L10 VRh (+1% uniaxial strain along [100]) was studied in optB88-vdW, where its average volume per atom equals 14 Å3/atom. Experiment gives unstrained VRh (P4/mmm) a volume of 13.58 Å³/atom (diffraction).
Within PET-OMat-S (machine-learned potential), orthorhombic SrMoO₃ (-0.75% uniaxial strain along [001]) is found to have an average volume per atom of 13 Å3/atom.
Within r2SCAN meta-GGA, MnCo2Se4 (C2/m) is found to have an average volume per atom of 18 Å3/atom.
CrCo₂PdN (No. 123) (+0.8% uniaxial strain along [001]) was studied in DFT (PBEsol), where its average volume per atom equals 11 Å3/atom.
Co₃Ni₄ (No. 139) (at 2 GPa) was studied in MEAM (force field), where its average volume per atom equals 11 Å3/atom.
Within HSE06 hybrid DFT, Mg₄Cd₄S₇Se (No. 156) is found to have an average volume per atom of 25 Å3/atom.
Within DFT (PBEsol), YTaGa (No. 129) is found to have an average volume per atom of 21 Å3/atom.
Within r2SCAN meta-GGA, CuAuSn₈ (No. 21) (-0.8% biaxial strain in the (010) plane) is found to have an average volume per atom of 25 Å3/atom.
Ti3Ni2Cu2Al (Pmm2) was studied in PET-OMat-S (machine-learned potential), where its average volume per atom equals 14 Å3/atom.
Within r2SCAN meta-GGA, NbMoSi (Pnma) (at 5 GPa) is found to have an average volume per atom of 15 Å3/atom.
Pt₇Al (No. 225) (at 6 GPa) was studied in MS0, where its average volume per atom equals 14 Å3/atom.
Within PET-OMAD-S (machine-learned potential), Ba₃In₂Bi₄ (No. 12) is found to have an average volume per atom of 37 Å3/atom.
SnGe₃C₁₀ (No. 160) was studied in DFT (PBEsol), where its average volume per atom equals 10 Å3/atom.
Ni₃AuSn₂ (No. 191) was studied in PET-OMat-S (machine-learned potential), where its average volume per atom equals 17 Å3/atom.
Within r2SCAN+D3(BJ), Ti₄S₅Se₂Te (No. 156) is found to have an average volume per atom of 21 Å3/atom.
N (No. 71) (at 4.5 GPa) was studied in rev-vdW-DF2, where its average volume per atom equals 14 Å3/atom.
Within DFT (PBEsol), Mo₆SnPb (No. 200) (-1.5% biaxial strain in the (001) plane) is found to have an average volume per atom of 16 Å3/atom.
Within HSE06 hybrid DFT, Sn₂Ge₃Se₂Te₃ (No. 44) is found to have an average volume per atom of 28 Å3/atom.
Within DFT-LDA, cubic K2SnCl6 (Fm-3m) (+1% biaxial strain in the (001) plane) is found to have an average volume per atom of 25 Å3/atom. Experimentally, unstrained K2SnCl6 (Fm-3m) has a volume of 27.45 Å³/atom (diffraction).
Ge₂C₃ (No. 74) was studied in r2SCAN+D3(BJ), where its average volume per atom equals 12 Å3/atom.
Mg7S2Se2Te3 (R3m) (-1.5% biaxial strain in the (11-20) plane) was studied in PET-OMAD-S (machine-learned potential), where its average volume per atom equals 27 Å3/atom.
FeRhIr₄ (No. 38) was studied in PET-OMat-S (machine-learned potential), where its average volume per atom equals 14 Å3/atom.
CdCuO₂ (No. 122) was studied in DFT (PBEsol), where its average volume per atom equals 14 Å3/atom.
Within DFT (PBEsol), MgCdZn₂S₄ (No. 121) is found to have an average volume per atom of 21 Å3/atom.
AuPbBi (No. 156) (+1% biaxial strain in the (0001) plane) was studied in PET-OMat-S (machine-learned potential), where its average volume per atom equals 31 Å3/atom.
Within DFT (PBEsol), Ni3AuCu2 (P6/mmm) is found to have an average volume per atom of 14 Å3/atom.
TlVF₈ (No. 38) (-1% uniaxial strain along [001]) was studied in DFT (PBEsol), where its average volume per atom equals 13 Å3/atom.
SrAg4Zn (P-6m2) (+3% biaxial strain in the (0001) plane) was studied in SevenNet-0 (machine-learned potential), where its average volume per atom equals 23 Å3/atom.
Ti₂Mo₂AgCu₃ (No. 99) was studied in r2SCAN meta-GGA, where its average volume per atom equals 15 Å3/atom.
LiS (No. 194) (+4.5% biaxial strain in the (0001) plane) was studied in r2SCAN meta-GGA, where its average volume per atom equals 18 Å3/atom.
Within r2SCAN+D3(BJ), ScHSSe (No. 36) is found to have an average volume per atom of 22 Å3/atom.
Within HSE12s, Au₃Ni₅ (No. 119) (remark: doubtful: the cell isn't fully relaxed) is found to have an average volume per atom of 15 Å3/atom.